Within HSE, SrCa4Mg (space group P4/mmm, #123) is found to have a density of states within about 0.2 eV of the Fermi energy of 0.855 states/eV per atom.

A Va_N^0 center (site 1 of 5) in Hf8CN7 (space group P2/m, #10) (32-atom cell) was studied in r²SCAN, where its avg. 1NN radial relaxation around the defect (+ outward, − inward) equals 0.034 angstrom and its largest displacement magnitude among host-lattice atoms equals 0.078 angstrom.

An Al_W center in 2H-WTe2 (1 in 8) was studied in r2SCAN+rVV10 (remark: doubtful: the moment doesn't fit the electron count, so bands are partly filled on this k-mesh), where its calculated energy gap between occupied and unoccupied states equals 0.000 eV.

A sheet of GeSe (space group R-3m, #166) (2 layers) was studied in TPSS, where its calculated bandgap equals 0.66 eV. In the lab, GeSe (Pnma) shows a band gap of 1.26 eV (nanostructure, 4 layers, diffuse reflectance).

A (1 0 0)-oriented surface of Cd2ZnTe3 (space group C2, #5) (20.2 Å film) was studied in PET-MAD-S 1.6 (machine-learned potential), where its surface energy per unit area equals 0.31 J/m².

AuZn (space group P213, #198) was studied in r²SCAN, where its lattice constant a equals 5.027 angstrom.

Within r²SCAN, the (100) surface of YNbAsO (space group P4/nmm) (9.8 Å film) is found to have an average nearest-neighbor distance of 2.388 angstrom, a slab thickness between the outermost nuclei of 8.166 angstrom and a minimum atomic pair distance r_min of 2.115 angstrom.

Within HSE, ScHf3C2S2 (space group P3m1) is found to have a density of states within about 0.2 eV of the Fermi energy of 0.281 states/eV per atom.

The (11-20) surface of Co2AgCu (space group R3m) (3.9 Å film) was studied in HSE12s, where its calculated bandgap equals 0.00 eV.

Within DFT-LDA, a (10-11)-oriented surface of NiCu2 (space group P-3m1, #164) (10.2 Å film) (remark: doubtful: it includes the strain energy of another functional's geometry) is found to have a surface energy per unit area of 2.08 J/m².

Within HSE, a (11-20)-oriented surface of SrMgGa4 (space group P-6m2, #187) (6.6 Å film) is found to have a work function φ of 3.36 eV.

A (1 0 0)-oriented surface of FrTl2Cl3 (space group I4/mmm, #139) (4.7 Å film) was studied in GGA-PBEsol, where its VBM depth below vacuum equals 5.41 eV.

Within vdW-DF2, C substituting for B in Pd7B3 (space group P63mc) (1 in 12) (remark: doubtful: this method may have relaxed the cell to another structure than the given one) is found to have a density of states within about 0.4 eV of the Fermi energy of 0.376 states/eV per atom.

Within HSE06+D3(BJ), a S_Sn^0 center (site 2 of 2) in Hf3Sn2S3Se7 (space group P3m1, #156) (45-atom cell) is found to have a calculated largest gap near EF of 1.381 eV and a calculated energy gap between occupied and unoccupied states of 1.381 eV.

Hf2Pt2InSb (space group I-42d, #122) was studied in r²SCAN, where its ΔEf equals -1.04 eV atom⁻¹.

A Br_S center in Ag2CdSnS2Se2 (space group Fmm2, #42) (1 in 8) was studied in SevenNet-0 (machine-learned potential), where its substitution energy E_sub equals -0.51 eV.

ScBiTe3 (space group R3m, #160) was studied in PET-OMAD-S+D3(BJ) (machine-learned potential), where its V/N equals 28.9 Å3/atom.

Within r2SCAN+SOC, a (1 0 0)-oriented surface of MgTi2Ir2 (space group P4/mbm, #127) (11.1 Å film) (remark: doubtful: it includes the strain energy of another functional's geometry) is found to have a surface energy per unit area of 2.29 J/m².

Mg5Ta4 (space group I4/mmm, #139) was studied in EAM (force field) (remark: doubtful: it relaxed to a cell whose proportions differ from the given one's by over 8%), where its V/N equals 20.5 Å3/atom.

Within BLYP, ordered In2Se0.5S0.5 (space group C2/m, #12) is found to have a ΔEf of -0.45 eV atom⁻¹.

A (11-20)-oriented surface of IrB (space group P-6m2, #187) (10.6 Å film) was studied in r²SCAN, where its average nearest-neighbor distance equals 2.146 angstrom, its slab thickness between the outermost nuclei equals 9.030 angstrom and its minimum atomic pair distance r_min equals 2.048 angstrom.

Within HSE, LaInPo2 (space group Amm2, #38) is found to have a ΔEf of -1.10 eV atom⁻¹.

A (0 0 1)-oriented surface of Mg2YPd (space group Cmcm, #63) (12.4 Å film) was studied in r²SCAN, where its density of states within about 0.2 eV of the Fermi energy equals 0.463 states/eV per atom.

TaTi3Ru4Ni4Pt4 (space group Immm, #71) was studied in GGA-PBEsol, where its ΔEf equals -0.55 eV atom⁻¹.